First-principles data

Calculations on Mn2Fe3Ge (space group I41/amd) with r2SCAN yield a formation energy of 0.00 eV/atom. With r2SCAN, we obtain for GaSiO3 (space group C2/c) a shear modulus of 62 GPa and a Young's modulus of 161 GPa. With r2SCAN, we obtain for the (-3 2 1) α-VBiPbO5 surface a surface energy of 0.33 J/m2. Calculations on Ag16Ca6N (space group Im-3m) with r2SCAN yield a volume of 20.4 Å³/atom. When it is measured, the volume is 20.36 Å³/atom (diffraction). With r2SCAN with independent particles and HSE06's gap, at long wavelengths, we obtain for monoclinic Li2ZrO3 (space group C2/c) (gap: HSE06, wavelength: 589, thickness: 500) a long-wave refractive index by independent particles of 1.92 and a long-wave birefringence by independent particles of 0.064. Calculations on Ga2Ti6O (space group Fm-3m) with r2SCAN yield a formation energy of -0.95 eV/atom. Calculations on HgPt15Si24 (space group P3m1) with r2SCAN yield a formation energy of -0.44 eV/atom. With r2SCAN+rVV10, we obtain for the (1 0 1) ZnLa2O4 surface (space group Pnma) a surface energy of 0.84 J/m2. With PBEsol, we obtain for VHfB4 (space group P6/mmm) a shear modulus of 249 GPa and a Young's modulus of 575 GPa. Calculations on a neutral titanium vacancy in BaTi4O9 (barium tetratitanate) (space group Pmmn) with r2SCAN yield a change of the net moment by a vacancy of 2 μB. With r2SCAN, we obtain for the (311) surface of Pt5Se8 (space group F-43m) a surface energy of 0.59 J/m2. Calculations on Ca16Al24Cr3O64S (space group I-4) with r2SCAN yield a magnetic moment of 0.00 μB/atom.